Q: What does rev-vdW-DF2 give for Ti3NiGe2Si2 (Pmm2) (remark: doubtful: it includes the strain energy of another functional's geometry)?
A: The formation energy is -0.41 eV/atom.

Q: What does PBEsol give for KB2AsO6 (R-3) (remark: without LO-TO splitting)?
A: The ω_max(Γ) is 1216 cm⁻¹.

Q: What does rSCAN give for AgNa2VSe4 (I-42m, No. 121)?
A: The harmonic average of the effective mass of holes over crystal directions is 0.751 m0.

Q: What does PBEsol give for NpCl3 (neptunium trichloride) (P63/m, No. 176)?
A: The average volume per atom is 24.1 Å^3/atom.
In experiments on it, the volume is 25.36 Å³/atom (diffraction).

Task: estimate the optB88-vdW result for VReFe4 (F-43m) (remark: doubtful).
Answer: magnetization M 0.93 Bohr magnetons per atom

Q: What does MS1 give for La2Al2Ge (Cmcm, No. 63)?
A: The density of states within about 0.2 eV of the Fermi energy is 0.704 states/eV per atom.

Task: estimate the PET-OMat-S (machine-learned potential) result for MoNi3Cu4 (P-4m2, No. 115) (remark: without LO-TO splitting).
Answer: ω_max(Γ) 265 cm⁻¹

Task: estimate the MACE-MPA-0 (machine-learned potential) result for Ti4InO3 (P63/mmc, No. 194).
Answer: c44 72.12 GPa, Hill-averaged Poisson ratio 0.330, polycrystalline longitudinal elastic wave velocity vl 6.109 km/s, shear sound speed (polycrystalline) 3.076 km/s and elastic Debye temperature θD 447.9 K

Q: What does HSEsol give for Ag2ZnSiSe2Te2 (C2, No. 5) (lattice fixed to that of Ag2CdSiSe2Te2)?
A: The calculated minimum direct energy gap is 0.917 eV.

Task: estimate the SCAN result for InGaPSb (P3m1).
Answer: average volume per atom 26.9 Å^3/atom

Task: estimate the PBEsol result for Be2Zn5S7 (R3m, No. 160) (+3% equibiaxial strain in (0001), other strain components zero).
Answer: harmonic average of the effective mass of holes over crystal directions 0.528 m0, strain energy 17.25 meV atom⁻¹ and average in-plane stress (tensile positive) 5.074 GPa

Q: What does HSE06 give for ordered In0.25Ga0.75P (P3m1, No. 156) (-3% equibiaxial strain in (10-10))?
A: The calculated energy gap is 1.39 eV.